DFT results

MACE-MPA-0 (machine-learned potential) run on TaVW4Mo2 [P-4m2] finished: atomic volume = 16 Å³/atom
MACE-MPA-0 (machine-learned potential) run on Mo2SiGe3 [Cm], (010) surface, 9.8 Å film finished: surface formation energy = 1.9 J m-2
MACE-MPA-0 (machine-learned potential) run on PtAg3 [R-3m], (11-20) surface, 7.0 Å film finished: surface formation energy = 1.1 J m-2
HSE06 hybrid DFT run on lanthanum fluorosulfide (LaSF) [#62] finished: computed widest DOS gap near the Fermi level E_F = 4.099 eV, computed HOMO-LUMO energy gap ΔE_HL = 4.099 eV; vs experimental value: LaSF (P4/nmm): band gap = 2.71 eV (powder, diffuse reflectance)
HISS run on zirconium indium nitride Zr₃InN [#63] finished: near-Fermi-level density of states (DOS, window half-width ≈ 0.4 eV) = 0.398 states/eV per atom
DFT-LDA run on Co-Ni-Cu compound Co₃Ni₂Cu₅ [#156] (remark: doubtful: it includes the strain energy of another functional's geometry) finished: ΔE_f = 0.1 eV per atom
HSE06 hybrid DFT run on lutetium bismuth oxide LuBiO₄ [#15], N_O defect (3-fold site), 1/16 substitution finished: unit-cell edge length a = 7.223 Å, unit cell dimension b = 11.06 Å, c lattice constant = 5.198 Å, ⟨d⟩ from the doped site to its 3 NNs = 2.241 Å, change in cell volume per atom = 1.083 %
HSE06+D3(BJ) run on W₃TaS₅Se₃ [#6], V_S⁰ defect (site 5 of 5), vs. pure elements, 24 atoms/cell (remark: doubtful: it includes the strain energy of another functional's geometry) finished: defect formation energy = 3.5 eV
HSE06 hybrid DFT run on Zr6In2N [Fm-3m], (111) surface, 5.1 Å film (remark: doubtful: it includes the strain energy of another functional's geometry) finished: surface formation energy = 1.7 J m-2
DFT (PBEsol) run on CsTe₂O₆ [#227], Csᵢ⁰ defect, vs. pure elements, 36 atoms/cell finished: defect formation energy = 0.5 eV
MS-B86bl run on zirconium scandium silicide Zr₅Sc₃Si [#42] finished: computed band-gap energy = 0.0 eV
r2SCAN meta-GGA run on Co-Ni compound Co₄Ni [#71], (001)-oriented surface, 18.3 Å thin film finished: E_vac − E_F = 4.4 eV
r2SCAN meta-GGA run on Co-Ni compound CoNi₄ [#87], (001)-oriented surface, 3.5 Å thin film finished: mean distance to the closest neighbouring atom = 2.374 Å, film thickness measured between the outermost atomic centers = 1.667 Å, shortest interatomic distance = 2.371 Å
r2SCAN+SOC run on rhombohedral molybdenum diboride, Ag_Mo defect, 1/8 substitution finished: near-Fermi-level density of states (DOS, window half-width ≈ 0.4 eV) = 0.304 states/eV per atom
DFT-LDA run on Ir-Ni-Zn compound IrNi₅Zn₆ [#65] finished: computed band-gap energy = 0.0 eV
r2SCAN meta-GGA run on SnTeS₄, ultrathin sheet finished: computed widest DOS gap near the Fermi level E_F = 1.049 eV, computed HOMO-LUMO energy gap ΔE_HL = 1.049 eV